{"formula": "K2ThSnSe2S2", "sg": "P2/m", "xc": "PET-MAD-S 1.6+D3(BJ) (machine-learned potential)", "volume [Å³ per atom]": 29.2}
{"formula": "CaCu₂Ge₂Sc", "sg": "P3̄m1, #164", "xc": "GGA-PBEsol", "volume [Å³ per atom]": 17.7}
{"formula": "zeta′-Au₅Sn", "case": "at 10 GPa", "xc": "r²SCAN", "volume [Å³ per atom]": 17.3, "observed": "Au5Sn (R32) at ambient pressure: volume 17.88 Å³/atom (diffraction)"}
{"formula": "bct Si", "sg": "I4/mmm, #139", "case": "uniaxial strain ∥ [001]: +0.75%", "xc": "GGA-PBEsol", "volume [Å³ per atom]": 21.2, "observed": "unstrained Si (Fd-3m): volume 20.02 Å³/atom (diffraction)"}
{"formula": "Cd₂MgS₅Zn₂", "sg": "Imm2, #44", "xc": "PET-OMat-S (machine-learned potential)", "volume [Å³ per atom]": 23.0}
{"formula": "Ag₄Ba₃CaSn₄", "sg": "C2, #5", "xc": "GGA-PBEsol", "volume [Å³ per atom]": 27.5}
{"formula": "CuGaV₂", "sg": "Pmmm, #47", "xc": "r²SCAN", "volume [Å³ per atom]": 13.0}
{"formula": "β-Sn", "sg": "I4₁/amd, #141", "case": "(110) in-plane biaxial strain of -1%", "xc": "PBEsol+D3(BJ)", "volume [Å³ per atom]": 25.5, "observed": "unstrained Sn (I41/amd): volume 27.06 Å³/atom (298 K, diffraction)"}
{"formula": "Cu₂S", "sg": "Cmcm, #63", "xc": "HSE", "volume [Å³ per atom]": 17.2, "observed": "Cu2S (P43212): volume 15.02 Å³/atom (diffraction)"}
{"formula": "BaN₂Sn", "sg": "I4̄2d, #122", "xc": "GGA-PBEsol", "volume [Å³ per atom]": 18.1}
{"formula": "BGaTi", "sg": "P6̄m2, #187", "xc": "HSE", "volume [Å³ per atom]": 12.1}
{"formula": "AgCuInSc", "sg": "F4̄3m, #216", "xc": "AM05", "volume [Å³ per atom]": 17.3}
{"formula": "LaPd₂Sb₂Zr", "sg": "P3̄m1, #164", "xc": "DFT-LDA", "volume [Å³ per atom]": 21.4}
{"formula": "NbO₅V", "sg": "Ama2, #40", "case": "(001) in-plane biaxial strain of +3.6%", "xc": "GGA-PBEsol", "volume [Å³ per atom]": 20.3}
{"formula": "K₂Na₂Te₄Ti", "sg": "C222, #21", "case": "(100) in-plane biaxial strain of -2%", "xc": "GGA-PBEsol", "volume [Å³ per atom]": 38.0}
{"formula": "Sr2AgO2Br", "sg": "R-3m", "xc": "GGA-PBEsol", "volume [Å³ per atom]": 22.7}